NaPd2AuSi2 (Imma), (130) surface by r²SCAN -> electron work function 4.30 eV
SrSi6 (Cmcm) by r²SCAN -> net magnetic moment μ 0.00 Bohr magnetons per atom
MnPt2 (I4_1/amd), (114) facet by r²SCAN -> electron work function 4.89 eV
Ti6Si2B (P-62m) by phonons alone in PBEsol, at 300 K -> electron mean free path λ (300 K) 6.1 nm
LaAs2 (P21/c) by r²SCAN -> average volume per atom 25.5 Å³/atom; vs experimental value: LaAs2 (Cc): volume = 24.90 Å³/atom (295 K, diffraction)
CaCrTeO6 (Cc) by r²SCAN+U -> formation energy -2.08 eV/atom
MnV2TeO7 (P-1), gap: own, wavelength: 365, period: 100, width: 30, height: 150 by r²SCAN, with independent particles -> film refractive index at 365 nm 2.29, Im(ñ) of the film at 365 nm 0.43
ternary skutterudite Ge3Ir2Se3 (R-3) by AMSET without the carriers' screening of phonons (r²SCAN's bands fitted to HSE06's, with spin-orbit coupling) -> Fröhlich scattering fraction for holes in the impurity-free crystal at 600 K 98 %, p-type power factor anisotropy at 600 K (AMSET, best-axis peak over worst-axis value at the same doping) 1.1, peak thermoelectric power factor (PF) for holes along the most favorable axis calculated with AMSET at 600 K 9.5 μW/(cm K²), AMSET electrical conductivity at 600 K for a hole concentration of 10¹⁹ cm⁻³ 233 S/cm, AMSET carrier mobility at a p-type doping level of 10¹⁹ cm⁻³ and T = 600 K 145 cm²/Vs
Mg2Si (Fm-3m) by PBEsol, at 300 K with vibrations -> V(300 K) from PBEsol including phonons 21.43 Å³/atom; vs experimental value: volume = 21.34 Å³/atom (diffraction)
CaCo2F6 (P-31m) by r²SCAN+U (remark: the magnetic order is undecided) -> net magnetic moment μ 0.67 Bohr magnetons per atom
Ta3Mo3N4 (P4mm) by r²SCAN+rVV10 -> bandwidth of hyperbolic dispersion 0.15 eV, chroma in the L*a*b* color space 4, L* value 77, a* (redness/greenness) 0.00, b* value 4, minimum plasma energy over polarizations 1.27 eV
CsBi3Se5 (Pnma) by r²SCAN+rVV10 -> average volume per atom 32.3 Å³/atom; vs experimental value: volume = 32.86 Å³/atom (293 K, diffraction)
half-Heusler YNiBi by r²SCAN+rVV10 -> average volume per atom 22.1 Å³/atom
Ti2BN (Cmcm), (111) facet by r²SCAN+rVV10 -> surface formation energy 2.41 J/m^2
Li2O (Fm-3m) by r²SCAN -> B0 87 GPa; vs experimental value: bulk modulus = 89 GPa (room temperature or extrapolated to static limit)
ScNiGe (Pnma) by r²SCAN, from the optical spectrum -> plasma frequency of the conduction electrons 3.56 eV
Ta6Nb5 (C2/m) by r²SCAN+rVV10 -> shear modulus 52 GPa, tensile modulus 144 GPa
L21 ErAu2In, wavelength: 350, thickness: 10 by GGA-PBEsol -> b* value 21, chroma in the L*a*b* color space 21, solar absorptance αs (flat surface) 28 %, luminous transmittance in daylight (10 nm film) 39 %, bandwidth of hyperbolic dispersion 0.00 eV, reflectivity difference ΔR between polarisations at λ = 350 nm 0 points
Tm2CdIn5 (Pbam) by r²SCAN -> B0 65 GPa
InS (Fm-3m) by r²SCAN+rVV10, from the Fermi surface -> ⟨ωp⟩ 6.46 eV
Sc6SbSe4 (Cmcm) by Meep, on r²SCAN -> wire-grid polarisation extinction ratio for 365 nm light 15.1 dB, 365 nm transmittance as a wire-grid polarizer 69 %
ZnSc2O4 spinel by fully quasi-harmonic phonons in HSE06 (with r²SCAN's k-mesh correction) -> mean linear thermal expansivity at T = 300 K from fully quasi-harmonic HSE06 phonons 7.5 ppm/K
LiH (Fm-3m) by r²SCAN -> net magnetic moment μ 0.00 Bohr magnetons per atom
Sc3VO6 (R-3) by r²SCAN+U with independent particles and r²SCAN+U's gap, at long wavelengths -> long-wavelength birefringence in the independent-particle approximation 0.013, zero-frequency IPA refractive index n(0) 2.15
W (Pm-3n) by the bands' velocities (r²SCAN, with PBEsol's spin-orbit correction) -> unscreened plasma frequency (r2SCAN, spin-orbit corrected where applicable) 3.22 eV
Na3P (P6_3/mmc) by HSE06+D3 -> average volume per atom 21.1 Å³/atom; vs experimental value: volume = 23.32 Å³/atom (165 K, diffraction)
AgBiW2O8 (C2/m) by r²SCAN -> ion-clamped dielectric constant (r²SCAN) 5.15
body-centered cubic V, (321) facet by r²SCAN -> surface formation energy 2.89 J/m^2; vs experimental value: V (bcc, Im-3m): mean surface energy = 2.5 J/m²
AgZn3GaS5 (P1) by r²SCAN+rVV10 -> calculated density 4.41 g/cm3, energy above the lowest-energy combination of other phases 13 meV atom⁻¹, cohesive energy per atom 3.48 eV/atom
Li7Cu2N3 (R-3m) by r²SCAN+rVV10 -> computed band gap 0.27 eV
GaSiO3 (P-31m), temperature: 300 by Boltzmann equation in the hybrid HSE06 -> HSE06-BTE ⟨κl⟩ at 300 K 44.17 W m⁻¹ K⁻¹, phonon thermal conductivity κph in the direction where it is lowest, from the Boltzmann equation with HSE06 at 300 K 30.80 W m⁻¹ K⁻¹, lattice thermal conductivity anisotropy ratio κ_max/κ_min at 300 K (BTE, HSE06) 1.65, average phonon linewidth-to-frequency ratio at 300 K from the Boltzmann transport equation with HSE06 0.71 %
Ti3Nb (Fm-3m) by GGA-PBEsol -> calculated density 5.89 g/cm3, energy above the lowest-energy combination of other phases 82 meV atom⁻¹, density of states at the Fermi level 2.08 per eV per atom